First-principles data

cubic MnZn3 (Pm-3m)
functional: PBEsol
remark: not the ground state
magnetic moment per atom: 0.60 μB/atom

α-Ti (P63/mmc)
functional: PBEsol
electronic density of states near the Fermi level (within about 0.2 eV): 1.067 states/eV per atom
mean carrier speed at the Fermi energy: 2.747 10⁵ m/s

rhombohedral Fe2S3 (iron(III) sulfide) (R-3c), +1.6% biaxial strain in the (0001) plane
functional: PBE
remark: doubtful
electronic density of states near the Fermi level (within about 0.2 eV): 0.347 states/eV per atom
energy difference ΔE with respect to the unstrained lattice: 5.645 meV atom⁻¹

hexagonal BaTiS3 (P63/mmc), +1% uniaxial strain along [1-100]
functional: SevenNet-0+D3(BJ) (machine-learned potential)
energy difference ΔE with respect to the unstrained lattice: 0.424 meV atom⁻¹
σ (uniaxial, tension positive): 0.606 GPa

CuI (P4/nmm)
functional: PBE+D3(BJ)
lowest optical phonon frequency at Γ (imaginary shown as negative): 33.10 cm^-1

Al2InGaO6 (R3), -0.8% uniaxial strain along [11-20]
functional: HSE06@PBE
calculated energy gap: 4.79 eV

ScGe2BiSe5 (P3m1)
functional: LDA
remark: doubtful: it includes the strain energy of another functional's geometry
formation energy from the elements: -0.60 eV atom⁻¹

trigonal MoVS2Se2 (P3m1)
functional: PBE
electronic density of states near the Fermi level (within about 0.2 eV): 0.271 states/eV per atom
spin polarization P close to the Fermi level: -39.30 %
largest local spin magnetic moment μ_spin: 0.921 μB

sinoite (disilicon dinitride oxide), +1% uniaxial strain along [100]
functional: PBE0@PBE
calculated energy gap: 7.26 eV

rock-salt zinc oxide (Fm-3m)
functional: PBE+D3(BJ)
volume: 9.9 Å³/atom
experiment: ZnO (P63mc): volume 11.90 Å³/atom (293 K, diffraction)

tetragonal Cd3S2Se (I-4m2)
functional: PBEsol
bulk modulus: 58 GPa

tetragonal HfTiO4 (hafnium titanate) (P-42_1m), -1% uniaxial strain along [100]
functional: PET-OMAD-S (machine-learned potential)
energy difference ΔE with respect to the unstrained lattice: 0.298 meV atom⁻¹
σ (uniaxial, tension positive): -1.049 GPa

orthorhombic Pb2ZrHfO6 (Pmm2)
functional: SevenNet-l3i5 (machine-learned potential)
volume: 14.9 Å³/atom

rhombohedral Co3Pd2Ni2 (R3m), -1.6% biaxial strain in the (0001) plane
functional: EAM (force field)
volume: 12.1 Å³/atom

rhombohedral ErTlTe2 (R-3m)
functional: MACE-MPA-0 (machine-learned potential)
volume: 34.8 Å³/atom

orthorhombic ZrHf3N4 (Cmmm), on the lattice of ZrTi3N4
functional: revPBE
electronic density of states near the Fermi level (within about 0.2 eV): 0.255 states/eV per atom

orthorhombic TiSnS4 (Imma), -0.5% uniaxial strain along [010]
functional: LDA
volume: 20.3 Å³/atom

L12 MnPt3 (Pm-3m), spins alternating (110) planes
functional: PBE
electronic density of states near the Fermi level (within about 0.4 eV): 0.822 states/eV per atom
largest local spin magnetic moment μ_spin: 3.704 μB
experiment: MnPt3 (Cu3Au type, Pm-3m): ordered moment 3.6 μB (for Mn, 77 K, atomically ordered)

orthorhombic PbGe3Te4 (Cmmm)
functional: MACE-MPA-0 (machine-learned potential)
volume: 29.2 Å³/atom

rhombohedral K4PBr (R-3m)
functional: rev-vdW-DF2
remark: doubtful
electronic density of states near the Fermi level (within about 0.2 eV): 0.148 states/eV per atom

trigonal HfMoCAs (P3m1)
functional: LDA
volume: 13.9 Å³/atom

monoclinic Re2Mo2S3Te5 (Pm)
functional: r2SCAN+D3(BJ)
volume: 22.9 Å³/atom

RbAu3Se2 (P-3m1), +1.5% uniaxial strain along [0001]
functional: PBE
volume: 32.3 Å³/atom
experiment: unstrained RbAu3Se2 (P-3m1): volume 28.17 Å³/atom (diffraction)

trigonal Al3SbAs2 (P3m1)
functional: PBE
remark: without LO-TO splitting
maximum zone-center phonon frequency (no LO-TO splitting): 359 cm^-1

cubic NbC (niobium carbide) (Fm-3m), on the lattice of ZrC
functional: LDA
electronic density of states near the Fermi level (within about 0.2 eV): 0.420 states/eV per atom
mean carrier speed at the Fermi energy: 7.291 10⁵ m/s

orthorhombic Ta2O5 (tantalum pentoxide) (Cmmm)
functional: PBE0
calculated Eg^dir: 4.390 eV
experiment: Ta2O5 (Amm2): band gap 4.0 eV (powder, diffuse reflectance)

HfTiS6, 2D sheet
functional: HSE06
remark: doubtful
electron affinity (EA): 4.83 eV

tetragonal PbAl2HfO6 (P4/mmm), at 2 GPa
functional: PBEsol
ΔV/V0: -0.931 %

ZrSi5C6 (P3m1)
functional: GFN1-xTB (tight binding)
average electron effective mass: 3.85 mₑ

tetragonal HfGeO4 (hafnium germanate) (P-42_1m), +2.4% biaxial strain in the (001) plane, other dimensions held
functional: PBEsol
remark: without LO-TO splitting
maximum zone-center phonon frequency (no LO-TO splitting): 754 cm^-1

CsCl-type NiMn
functional: PBE
electronic density of states near the Fermi level (within about 0.2 eV): 0.713 states/eV per atom
mean carrier speed at the Fermi energy: 3.937 10⁵ m/s
spin polarization P close to the Fermi level: -48.65 %
largest local spin magnetic moment μ_spin: 3.865 μB

trigonal GaAlP2 (P3m1), +0.5% uniaxial strain along [0001]
functional: GLLB-SC
harmonic average of the effective mass of holes over crystal directions: 0.362 mₑ